When KInS2 (space group R-3m) is calculated with HSE06 hybrid DFT, the calculated least direct gap is 3.13 eV, the density is 3.78 g/cm³ and the energy above competing phases is 59 meV/atom. When Ruddlesden-Popper Ba2SnO4 (space group I4/mmm) is calculated with HSE06 hybrid DFT, the calculated least direct gap is 4.81 eV, the density is 6.64 g/cm³ and the energy above competing phases is -31 meV/atom. Measurements on Ba2SnO4 (I4/mmm) find a density of 6.4 g/cm³ (nanostructure, experimental, nanocrystalline powder, hydrostatic in toluene). We ran HSE06 hybrid DFT on magnesium tungsten oxide (space group C2/m) and found that its calculated least direct gap is 5.40 eV. In the lab, MgWO4 (wolframite, monoclinic, P2/c) shows a band gap of 4.06 eV. When Sr4Re7O28Cl (space group P1) is calculated with HSE06 hybrid DFT, the calculated least direct gap is 3.58 eV. When MgGa2As2S4 (space group R-3m) is calculated with HSE06 hybrid DFT, the calculated least direct gap is 0.60 eV. We ran r2SCAN+rVV10 on Tl3SbS3 (space group R3m) and found that its calculated least direct gap is 0.80 eV. When K2NiF4-type calcium orthogermanate (space group I4/mmm) is calculated with HSE06 hybrid DFT, the calculated least direct gap is 5.65 eV, the density is 4.42 g/cm³ and the energy above competing phases is 133 meV/atom. As measured, it has a density of 4.42 g/cm³ (K2NiF4 type, 298 K, X-ray density, X-ray powder diffraction). When CuInSi2As4 (space group I-4) is calculated with HSE06 hybrid DFT, the calculated least direct gap is 1.45 eV.